When cesium cadmium fluoride (space group Pm$\bar{3}$m, no. 221) is calculated with PET-OMat-S+D3(BJ) (machine-learned potential) (remark: without LO-TO splitting), the highest optical phonon frequency at Γ is 360 cm-1.
We ran DFT-PBEsol on a sheet of SnPtSe4 (+1% biaxial strain in its plane) (remark: without LO-TO splitting) and found that its highest optical phonon frequency at Γ is 234 cm-1.
We ran SevenNet-l3i5 (machine-learned potential) on ScLaInAlO6 (space group R3) (remark: without LO-TO splitting) and found that its highest optical phonon frequency at Γ is 659 cm-1.
When CdZnSeTe (space group P3m1) is calculated with DFT-PBE (remark: without LO-TO splitting), the highest optical phonon frequency at Γ is 183 cm-1.
When Ge$_{3}$C$_{5}$ (space group P$\bar{4}$3m, no. 215) (at the lattice parameters of Si$_{3}$C$_{5}$) is calculated with DFT-PBE (remark: without LO-TO splitting), the highest optical phonon frequency at Γ is 916 cm-1.
We ran DFT-r2SCAN on NaPb (space group P4/mmm, no. 123) (remark: without LO-TO splitting) and found that its highest optical phonon frequency at Γ is 158 cm-1.
We ran DFT-PBE on RbCaClI$_{2}$ (space group P4/mmm, no. 123) (4 GPa) (remark: without LO-TO splitting) and found that its highest optical phonon frequency at Γ is 361 cm-1.
In experiments on unstrained Ge3N4 (Fd-3m), the highest zone-centre phonon is 854 cm⁻¹ (polycrystal, Raman). When cubic spinel germanium(IV) nitride (-1.5% biaxial strain parallel to (001)) is calculated with PET-MAD-S 1.6 (machine-learned potential) (remark: without LO-TO splitting), the highest optical phonon frequency at Γ is 869 cm-1.
We ran DFT-PBE on SrAgNiAs$_{2}$ (space group I$\bar{4}$m2, no. 119) (+2% biaxial strain parallel to (001)) (remark: without LO-TO splitting) and found that its highest optical phonon frequency at Γ is 204 cm-1.
When a sheet of WTiSe4 is calculated with MACE-MPA-0 (machine-learned potential) (remark: without LO-TO splitting), the highest optical phonon frequency at Γ is 312 cm-1.
We ran DFT-PBE on SnSi2O6 (space group C222) (remark: without LO-TO splitting) and found that its highest optical phonon frequency at Γ is 1138 cm-1.
We ran PET-MAD-S 1.6 (machine-learned potential) on Hf$_{5}$CN$_{4}$ (space group C2/m, no. 12) (remark: without LO-TO splitting) and found that its highest optical phonon frequency at Γ is 609 cm-1.
We ran PET-OMat-S (machine-learned potential) on FeCo$_{3}$Ni (space group R3m, no. 160) (remark: without LO-TO splitting) and found that its highest optical phonon frequency at Γ is 278 cm-1.
When HfNiGe (space group F-43m) is calculated with DFT-PBEsol (remark: without LO-TO splitting), the highest optical phonon frequency at Γ is 250 cm-1.
When SrAgAs (space group P6$_{3}$/mmc, no. 194) (+2.4% [1$\bar{1}$00] uniaxial strain) is calculated with MACE-MPA-0 (machine-learned potential) (remark: without LO-TO splitting), the highest optical phonon frequency at Γ is 162 cm-1.
We ran DFT-r2SCAN on Si$_{9}$Ge$_{3}$N$_{16}$ (space group P1, no. 1) ((100) in-plane biaxial strain of -1.5%, no out-of-plane cell relaxation) (remark: without LO-TO splitting) and found that its highest optical phonon frequency at Γ is 1068 cm-1.
As measured, HgS (P3121) has a highest zone-centre phonon of 342 cm⁻¹ (Raman and infrared spectroscopy). We ran DFT-PBEsol on HgS (space group P63mc) (remark: without LO-TO splitting) and found that its highest optical phonon frequency at Γ is 284 cm-1.
When CaSnS$_{3}$ (space group R3m, no. 160) is calculated with PET-OMat-S (machine-learned potential) (remark: without LO-TO splitting), the highest optical phonon frequency at Γ is 294 cm-1.
When NiHgAsBr (space group P3m1) is calculated with SevenNet-l3i5 (machine-learned potential) (remark: doubtful: it relaxed to a cell whose proportions differ from the given one's by over 8%; without LO-TO splitting), the highest optical phonon frequency at Γ is 275 cm-1.
When zirconium ditelluride (space group P$\bar{3}$m1, no. 164) (+3% biaxial strain parallel to (0001)) is calculated with DFT (LDA) (remark: without LO-TO splitting), the highest optical phonon frequency at Γ is 212 cm-1.
We ran MACE-MPA-0 (machine-learned potential) on TaSiC2 (space group P63mc) (remark: without LO-TO splitting) and found that its highest optical phonon frequency at Γ is 611 cm-1.
When an atomically thin sheet of GeSnS$_{4}$ (at the lattice parameters of GeSnSe$_{4}$) is calculated with DFT-PBEsol (remark: without LO-TO splitting), the highest optical phonon frequency at Γ is 351 cm-1.
When cubic perovskite SrNbO$_{3}$ is calculated with DFT (LDA) (remark: without LO-TO splitting), the highest optical phonon frequency at Γ is 662 cm-1.
When CdHgSTe (space group R3m, no. 160) is calculated with MACE-MPA-0 (machine-learned potential) (remark: without LO-TO splitting), the highest optical phonon frequency at Γ is 222 cm-1.